Calculations on CeTa3Se6 in P6_322 with DFT-r2SCAN yield a density of 8.05 g/cm³, an energy above competing phases of -29 meV/atom and a cohesive energy of 5.54 eV/atom. With Boltzmann equation in PET-MAD, on a structure that the potential relaxed and DFT didn't, we obtain for Li3Nb3MoRu4Ge4 in R3m (temperature: 300) a mean lattice thermal conductivity at 300 K by the Boltzmann equation in a learned potential of 15.11 W/(m K), a lattice thermal conductivity in its best direction at 300 K by the Boltzmann equation in a learned potential of 16.30 W/(m K), a lattice thermal conductivity in its worst direction at 300 K by the Boltzmann equation in a learned potential of 14.52 W/(m K), a ratio of the best direction's lattice thermal conductivity to the worst's at 300 K by the Boltzmann equation in a learned potential of 1.12, a mean lattice thermal conductivity with one isotope of each element at 300 K by the Boltzmann equation in a learned potential of 16.20 W/(m K) and a mean width of the phonons, as a share of their frequency, at 300 K by the Boltzmann equation in a learned potential of 0.70 %. Calculations on Be8BAsSe2S6 in P3m1 with DFT-r2SCAN yield a density of 3.13 g/cm³, an energy above competing phases of 46 meV/atom and a cohesive energy of 4.44 eV/atom. Calculations on Sr2PbTiO6 (010) in P2_1/c with DFT-r2SCAN yield a surface energy of 1.03 J/m2. Calculations on Ca2HfSnN4 in C2/m with DFT-HSE06 yield a least vertical distance from the electrons' band to the next, near its edge, in HSE06, up to 5 eV of 0.68 eV and a limited density-of-states mass of the electrons in HSE06 of 0.58 mₑ. With r2SCAN with the coupling to phonons, we obtain for Sr3AuSn3 in C2/m a Sommerfeld coefficient γ in r2SCAN of 5.84 mJ/(mol K²). With a thermal average over PBEsol's bands (fitted to HSE06's, with spin-orbit coupling), we obtain for MgSnSb2 in I-42d (carriers: electrons) an electrons' conductivity mass on HSE06's bands of 0.262 mₑ. With DFT-r2SCAN, we obtain for rock-salt ScBi in Fm-3m a density of 7.77 g/cm³, an energy above competing phases of 10 meV/atom, a cohesive energy of 4.00 eV/atom and a states at Fermi level of 0.15 per eV per atom. Calculations on VNiBe2 (210) in Fm-3m with DFT-PBEsol yield a surface energy of 2.60 J/m2. Calculations on ZnBe3Se4 in P-43m with DFT-r2SCAN yield a calculated least direct gap of 3.16 eV. Calculations on HfTiO4 in C2/c with DFT-r2SCAN yield a magnetic moment of 0.00 μB/atom. Calculations on BaY3(O2)F9 (10-12) in P-6m2 with r2SCAN+rVV10 (remark: perhaps lowered by a distortion) yield a surface energy of 0.66 J/m2. With r2SCANh, we obtain for Hg5Zn7S12 in P2_1 a static dielectric constant of 11.6. Calculations on SnGe2Si in I-42d with DFT-HSE06 yield a calculated band gap of 0.97 eV. With DFT-r2SCAN, we obtain for Mo3Re2C4 in R3m a magnetic moment of 0.00 μB/atom. With r2SCAN+rVV10, we obtain for Ba3PdO4 in Pmmm a volume of 18.2 Å³/atom. Calculations on Mg2Hg in P4/nmm with revTPSS yield a volume of 21.9 Å³/atom. When Mg2Hg (Pnma) is measured, the volume is 21.05 Å³/atom (diffraction). Calculations on TlGaAl2As4 in I-4 with r2SCAN+rVV10 yield a shear modulus of 38 GPa and a Young's modulus of 97 GPa. With DFT-r2SCAN, we obtain for Rh2As in Fm-3m a resistivity at 300 K of 4.5 μΩ cm. With DFT-r2SCAN, we obtain for OsBeGe in I4mm a magnetic moment of 0.00 μB/atom. With DFT-r2SCAN, we obtain for Ba3GaN3 in P6_3/m (temperature: 300) a lattice thermal conductivity along c at 300 K by the Boltzmann equation in r2SCAN of 3.29 W/(m K). Calculations on Sr2ZnAs2 in Ibam (temperature: 600, bands: hse06, carriers: holes, doping: 19) with AMSET without the carriers' screening of phonons (r2SCAN's bands fitted to HSE06's, with spin-orbit coupling) yield a mobility of holes at 600 K by AMSET of 14 cm²/(V s), a mobility of holes at 600 K by AMSET along the second-best axis of 14 cm²/(V s), a share of polar phonons in the pure crystal's scattering of holes at 600 K of 99 %, a rate at which polar phonons scatter holes in the pure crystal at 600 K of 177.0 per ps, a mobility with 10¹⁹ holes per cm³ at 600 K by AMSET of 13 cm²/(V s) and a conductivity with 10¹⁹ holes per cm³ at 600 K by AMSET of 21 S/cm. With DFT-HSE06, we obtain for Sn2As3P in Pbam a calculated band gap of 1.07 eV. Calculations on InS in Pnnm with DFT-r2SCAN yield a lattice thermal conductivity in its best direction at 300 K by the Boltzmann equation in r2SCAN of 8.80 W/(m K).